Formula & Space group & Case & lab value & Functional & Result \\
\hline
Sr$_6$SnPbNF & No. 216 & - & - & r²SCAN0 & calculated smallest direct gap 1.132 eV \\
NaAgC$_2$ & No. 123 & - & - & DD-r²SCANH & calculated smallest direct gap 3.619 eV \\
ordered SnS$_{1.5}$Te$_{0.5}$ & No. 164 & +1% biaxial strain parallel to (0001), zero out-of-plane strain & - & HSE06+D3(BJ) & calculated smallest direct gap 1.279 eV; E(ε) − E(0) 2.339 meV/atom; average in-plane stress (σ$_{xx}$ + σ$_{yy}$)/2 (tensile > 0) 1.518 GPa \\
Al$_3$P$_2$As & No. 119 & P = 1 GPa & - & HSE06 hybrid DFT & calculated smallest direct gap 2.583 eV \\
TlK2InCl4 & P2/m & - & - & DD-RSH-CAM & calculated smallest direct gap 5.317 eV \\
AlNbO$_4$ & No. 13 & -1% isotropic strain within the (100) plane & - & SCAN0 & calculated smallest direct gap 6.024 eV \\
Ag3SbTe3 & R3c & - & - & GW (G0W0 from r²SCAN) & calculated smallest direct gap 1.445 eV \\
Ga$_5$As$_3$Se$_3$ & No. 25 & - & Ga2.5As1.5Se1.5 (alloy, sphalerite, F-43m): band gap = 1.6 eV (conductivity and Hall vs temperature) & DD-r²SCANH & calculated smallest direct gap 1.549 eV \\
Ba3Lu4O9 & R32 & +1.8% shear strain between [11-20] and [1-100] & unstrained Ba3Lu4O9 (R3): band gap = 5.64 eV (powder, diffuse reflectance) & r2SCAN meta-GGA & calculated smallest direct gap 3.596 eV \\
InGaY$_4$N$_6$ & No. 8 & - & - & GW (G0W0 from r²SCAN) & calculated smallest direct gap 1.923 eV \\
Sn$_2$Pb$_3$Se$_2$Te$_3$ & No. 160 & - & - & SCAN0 & calculated smallest direct gap 1.228 eV \\
Ba$_2$MgCdZn$_2$Se$_6$ & No. 12 & +1.6% biaxial strain parallel to (010), zero out-of-plane strain & - & DD-RSH-CAM & calculated smallest direct gap 3.271 eV \\